Within PBEsol, Pd3V (Fmmm) (+2% biaxial strain in the (001) plane) is found to have a longest distance from V to its first shell of neighbours of 2.753 Å and a strain normal to the (001) plane of -2.263 %.

InCaAsSe (R3m) was studied in r2SCAN, where its electron effective mass equals 0.07 electron masses.

Within BEEF-vdW, HfCdF6 (P3) is found to have a hole mass (harmonic mean over directions) of 2.772 m_e.

Al2AgCuTe4 (P1) (+3% biaxial strain in the (001) plane) was studied in PBEsol, where its volume equals 29.5 Å³ per atom.

Within PBEsol, Ta4HfC3N (Cm) (+0.5% uniaxial strain along [100]) is found to have a density of states within about 0.2 eV of the Fermi level of 0.426 states/eV per atom, an energy relative to the unstrained cell of 0.348 meV/atom and a uniaxial stress, positive in tension of 1.941 GPa.

Bi3ScSe2Te4 (Imm2) was studied in r2SCAN, where its formation energy equals -0.35 eV per atom.

Within r²SCAN+rVV10, BaFeCoP2 (C2) (remark: doubtful: it includes the strain energy of another functional's geometry) is found to have an energy relative to the I-4m2 order of 5.434 meV/atom.

Zr2GeC (P63/mmc) (on the lattice of Zr2PbC) was studied in HSE06, where its density of states within about 0.2 eV of the Fermi level equals 0.335 states/eV per atom.

Within r2SCAN, Y4In2O (P21/m) (+1% biaxial strain in the (001) plane) is found to have a longest distance from Y to its first shell of neighbours of 2.218 Å and a strain normal to the (001) plane of -0.825 %.

Al3Co2Ni (I4/mmm) was studied in PBEsol, where its volume equals 11.4 Å³ per atom.

Cr3Ti2Sc (P4/mmm) (+1.2% biaxial strain in the (001) plane) was studied in r2SCAN (remark: doubtful), where its magnetic moment equals 0.13 μB per atom.

Within MACE-MPA-0 (machine-learned potential), ZnSc2CSn (P4/mmm) is found to have a lowest optical phonon at the zone centre (negative if imaginary) of 29.89 cm⁻¹.

Within r2SCAN, La2S2HF (Ama2) is found to have a volume of 19.0 Å³ per atom.

Within DD-RSH-CAM, C2H6Zn (P21/c) is found to have a calculated band gap of 7.16 eV.

Within vdW-DF2, Y2Pt3PdAl2 (P3m1) (-1% uniaxial strain along [0001]) is found to have a volume of 20.3 Å³ per atom.

MnRh5Cu2 (I4/mmm) was studied in r2SCAN, where its formation energy equals -0.06 eV per atom.

Within PET-OMat-S (machine-learned potential), ZnMg2BN3 (P63/mmc) is found to have a formation energy of -0.76 eV per atom.

Within r2SCAN, Ni3Cr (Pmmn) (remark: doubtful: it includes the strain energy of another functional's geometry) is found to have a formation energy of 0.09 eV per atom.

CuPdPtMo (F-43m) (on the lattice of CoPtPdCu) was studied in AM05, where its density of states within about 0.2 eV of the Fermi level equals 1.010 states/eV per atom and its mean Fermi velocity equals 2.506 10⁵ m/s.

Within PET-OMat-S (machine-learned potential), V2NiCoSb4 (P312) (remark: doubtful: it relaxed to a cell whose proportions differ from the given one's by over 8%) is found to have a shear modulus (Hill average) of 52.51 GPa, a Young's modulus (Hill average) of 137.3 GPa, a highest zone-centre vibration of the computed cell of 274.7 cm⁻¹, an energy relative to the P-3m1 order of -2.101 meV/atom, a Poisson's ratio (Hill average) of 0.307 and a longitudinal speed of sound in a polycrystal of 4.870 km/s.

K2PbSnGeSe4 (Cm) was studied in PBEsol, where its formation energy equals -0.67 eV per atom.

Within PBEsol, NbRh4Al (F-43m) (on the lattice of NbCo4Al) is found to have a Poisson's ratio (Hill average) of 0.366, a longitudinal speed of sound in a polycrystal of 8.419 km/s, a transverse speed of sound in a polycrystal of 3.868 km/s and an elastic Debye temperature of 570.4 K.

tantalum diselenide (TaSe2) (P21/c) was studied in SevenNet-l3i5 (machine-learned potential), where its volume equals 22.4 Å³ per atom. As measured, TaSe2 (P63/mmc) has a volume of 21.67 Å³/atom (diffraction).

Within PBEsol, Cu4Pt5Co (P4/mmm) is found to have a magnetic moment of 0.27 μB per atom.

Zn2TlI5 (C2) was studied in SCAN, where its electron effective mass equals 0.96 electron masses.

Within HISS, YIrFeB2 (I-4m2) is found to have a volume of 13.4 Å³ per atom.

RuTi3 (Fm-3m) (at 2.5 GPa) was studied in SCAN, where its magnetic moment equals 0.74 μB per atom.

C14H18Br2At2N2 (P-1) (+0.75% uniaxial strain along [100]) was studied in PET-MAD-S 1.6 (machine-learned potential), where its volume equals 14.0 Å³ per atom.

Within r²SCAN+rVV10, Hg4Zn4S7Se (P3m1) is found to have a hole mass (harmonic mean over directions) of 0.270 m_e.

Pt2LaSrP2 (P-3m1) (-2% biaxial strain in the (0001) plane) was studied in PET-OMat-S (machine-learned potential), where its volume equals 21.4 Å³ per atom.

cubic potassium cadmium fluoride was studied in PBEsol, where its lattice constant a equals 4.380 Å, its density equals 4.120 g/cm³ and its mean distance to the nearest neighbour equals 2.371 Å.

Hg2CdMgTe4 (P3m1) was studied in r2SCAN (remark: doubtful: the gap is so narrow that the bands may be inverted), where its electron effective mass equals 0.04 electron masses.